When HgZn3Se2Te2 [No. 160] (under uniaxial strain of -1% in the [1-100] direction) is calculated with Stillinger-Weber (force field), the wavenumber of the lowest-lying optical phonon at the Brillouin zone centre (negative if imaginary) is 37.17 cm^-1.
When Cs2AsNO6 [No. 25] is calculated with HSE, the calculated energy band gap is 4.58 eV.
When unstrained Zr2CS (211 MAX phase, hexagonal, P63/mmc) is measured, the resistivity is 176 μΩ cm (ceramic, 99.2% dense, 293.15 K, four-probe). When Zr2CS MAX phase [P63/mmc] (-1.5% biaxial strain in the (10-10) plane) is calculated with GGA-PBEsol, the electrical resistivity at 300 K is 14.0 μΩ·cm.
When CsAuZnTe2 [No. 67] is calculated with r²SCAN, the a-axis lattice constant is 6.705 Å, the b-axis lattice constant is 14.57 Å, the lattice parameter c is 7.192 Å, the crystal density is 6.149 g/cc and the average nearest-neighbor distance ⟨dNN⟩ is 2.893 Å.
We ran vdW-DF2 on NaLi2SeCl [I4mm] (remark: doubtful: the cell is unstable against strain in DFT) and found that its elastic modulus C11 is 51.48 GPa, its elastic modulus C12 is 3.52 GPa, its elastic modulus C13 is 5.22 GPa, its elastic modulus C33 is 25.12 GPa and its elastic modulus C44 is -8.38 GPa.
As measured, HgO (Pnma) has a band gap of 2.21 eV (300 K). When hexagonal HgO is calculated with PBEsol0, the calculated energy band gap is 2.88 eV.
We ran GGA-PBEsol on Li5PSe [No. 123] and found that its bulk modulus is 40 GPa.
We ran HSE on LaInAl [No. 194] (remark: doubtful: it relaxed to a cell whose proportions differ from the given one's by over 8%) and found that its calculated energy band gap is 0.00 eV.